Crystal  Symmetry  Case  Functional  Remark  Cell volume per atom [Å³ per atom]  observed
CdPbSeTe  P4/nmm, #129  at 4 GPa  DFT-PBEsol  -  26.5  -
Mg3CuO4  R-3m  -  DFT-PBEsol  -  9.3  -
Ga2TaZr3  P-3m1, #164  -  DFT-r2SCAN  -  19.1  -
AgSnSr2  P2_1/m, #11  -  DFT-PBEsol  -  32.2  -
AsB2P  I-42d, #122  +1.6% uniaxial strain along [001]  PET-MAD-S 1.6 (machine-learned potential)  -  12.7  -
Mo2NbTe8W  Pmm2, #25  -  r²SCAN+rVV10  -  26.1  -
Cl6PdRa  R-3m, #166  -  DFT-r2SCAN  -  26.4  -
B4Mn  Pnnm, #58  +2% biaxial strain in the (100) plane  DFT-PBEsol  -  7.4  unstrained B4Mn (C2/m): volume = 7.33 Å³/atom (diffraction)
Mo3S8V  Cmcm, #63  -  rVV10  -  18.3  -
Zr4Ti4ZnAg3  I4mm  -  r²SCAN+SOC  -  18.9  -
C10H6Cl2N2S2  P-1  at 1 GPa  rVV10  -  11.6  C10H6Cl2N2S2 (P-1) at ambient pressure: volume = 12.72 Å³/atom (153 K, diffraction)
H2OSe  Pca2_1, #29  -  r²SCAN+D3(BJ)  -  12.2  -
KInO2  R-3m  -  DFT-HSE06  -  16.9  -
Hg3Mg2Te5  I-4m2, #119  +0.8% biaxial strain in the (001) plane  DFT-r2SCAN  -  35.0  -
Pb2TcO4  I4/mmm  -  DFT (LDA)  -  13.5  -
CdPb3SeTe3  Cm, #8  +1% biaxial strain in the (001) plane  DFT-r2SCAN  -  32.6  -
BiKO6Zr2  R3, #146  -  HSE12s  -  14.2  -
NbS2  Pa-3, #205  -  GFN1-xTB (tight binding)  doubtful: this method may have relaxed the cell to another structure than the given one  17.1  -
Gd3Fe5O12  Ia-3d  -  DFT-r2SCAN  -  12.2  volume = 12.03 Å³/atom (diffraction)
AsInSeZn  R3m, #160  +3% biaxial strain in the (0001) plane  DFT-HSE06  -  27.1  -
CuLuSb2  P4/nmm, #129  -  r²SCAN+SOC  -  21.9  -
chalcopyrite AgAlSe2  I-42d  -  mBEEF  -  24.8  volume = 23.83 Å³/atom (diffraction)
SiTi3  Fm-3m, #225  -  DFT-PBEsol  -  15.0  -
HgS4Zn3  Pmm2, #25  -  Stillinger-Weber (force field)  -  21.1  -
CuLu2N3  Immm, #71  -  DFT-PBEsol  -  11.7  -
Cu3Ta  Fm-3m, #225  -  r²SCAN+SOC  -  13.0  -
Al2Co3W3  R32, #155  -  EAM (force field)  -  14.9  -
Ni12AlP3  P4/mmm  -  MACE-MPA-0 (machine-learned potential)  -  10.9  -
SrGe2P2  R-3m  -0.75% uniaxial strain along [0001]  r²SCAN+rVV10  -  21.7  -
AlCu4GaMnZn  P4/mmm, #123  -  MACE-MPA-0 (machine-learned potential)  -  13.2  -
In4P4SeZn  R3m, #160  +1.6% biaxial strain in the (0001) plane  DFT-PBEsol  -  25.5  -
Pb3SSe4Sn2  R3m, #160  -1.5% biaxial strain in the (0001) plane  GAM  -  30.4  -